crystal	space group	case	functional	result	measured
γ-WAg₂O₄	-	single point on the r2SCAN geometry	G0W0@PBE	calculated least direct gap 3.56 eV	band gap 3.21 eV (powder, diffuse reflectance)
marcasite FeTe₂	Pnnm, #58	single point on the r2SCAN geometry	G0W0@r2SCAN	calculated least direct gap 1.11 eV	-
Cu3PS4	Pmn21	on the r2SCAN structure	G0W0@HSE06	calculated least direct gap 2.63 eV	-
monoclinic PdNiI₄	C2/m, #12	-	HSE06 hybrid DFT	calculated least direct gap 1.03 eV	-
La2Cu2O2SeS	P4mm	-	GW (G0W0@r2SCAN)	calculated least direct gap 2.92 eV; calculated band gap with spin-orbit coupling 2.89 eV; calculated least direct gap with spin-orbit coupling 2.89 eV	-
CsV4S8	C2	-	HSE06 hybrid DFT	calculated least direct gap 0.61 eV	-
alpha-V₂O₅	-	at the r2SCAN+rVV10 geometry	G0W0@r2SCAN	calculated least direct gap 3.45 eV	smallest direct gap 2.3 eV (powder, diffuse reflectance)
PbCu2O2	C2/c	on the r2SCAN structure	G0W0@r2SCAN, plus r2SCAN's shift by spin-orbit coupling	calculated least direct gap 1.54 eV	band gap 1.7 eV (powder, optical measurement)
monoclinic HgNa₂KF₈	P2/m, #10	-	HSE06 hybrid DFT	calculated least direct gap 2.65 eV; calculated band gap with spin-orbit coupling 2.60 eV	-
pyrite-type RuS2	Pa-3	on the r2SCAN structure	G0W0@r2SCAN	calculated least direct gap 1.45 eV	smallest direct gap 1.85 eV
monoclinic CeLiI₄	P2/m, #10	-	HSE06 hybrid DFT	calculated least direct gap 3.11 eV	-
orthorhombic CuYSrTe₂Se	Cmcm, #63	-	GW (G0W0@r2SCAN)	calculated least direct gap 2.04 eV; calculated band gap with spin-orbit coupling 1.52 eV; calculated least direct gap with spin-orbit coupling 1.93 eV	-
inverse trirutile WV₂O₆	-	-	GW (G0W0@r2SCAN)	calculated least direct gap 0.65 eV; calculated band gap with spin-orbit coupling 0.55 eV	-
triclinic Fe₂CaTlBr₈	P1, #1	-	r2SCAN+U+rVV10	calculated least direct gap 1.00 eV; calculated band gap with spin-orbit coupling 0.97 eV	-
rhombohedral MgAg₆F₈	R-3, #148	-	GW (G0W0@r2SCAN)	calculated least direct gap 3.31 eV; calculated band gap with spin-orbit coupling 3.10 eV; calculated least direct gap with spin-orbit coupling 3.22 eV	-
ZnMn3O10	P1	-	HSE06 hybrid DFT	calculated least direct gap 3.42 eV	-